When an atomically thin sheet of MoReSe4 (-0.8% in-plane uniaxial strain perpendicular to the shortest lattice vector) is calculated with DFT (LDA), the calculated electronic band gap is 0.00 eV.

When Ru2Se3Te (P3m1) is calculated with DFT-PBE, the calculated electronic band gap is 0.00 eV.

When ZnP2O6 (Cc) (+2% uniaxial strain along [100], other dimensions held) is calculated with HSE06@PBE, the calculated electronic band gap is 6.82 eV.

When Li4MnCo3O8 (R-3m) is calculated with DFT-PBE, the calculated electronic band gap is 0.00 eV.

When CsSbF6 (R-3) is calculated with PBE0@PBE, the calculated electronic band gap is 8.44 eV.

We ran DFT-PBE on La5YO9 (P3m1) (+1.5% biaxial (11-20) strain at constant perpendicular cell length) and found that its calculated electronic band gap is 3.77 eV.

When MgZnO2 (P3m1) (P3m1 site ordering, fraction of unlike pairs = 17%) is calculated with PBEsol+D3, the calculated electronic band gap is 1.59 eV. In the lab, Mg0.5Zn0.5O (alloy) shows a band gap of 4.5 eV (film).

We ran r2SCAN0 on Ba2ZrSnO6 (Fm-3m) and found that its calculated electronic band gap is 7.22 eV. In the lab, BaZr0.5Sn0.5O3 (alloy, Pm-3m) shows a band gap of 4.2 eV (UV-vis diffuse reflectance at room temperature).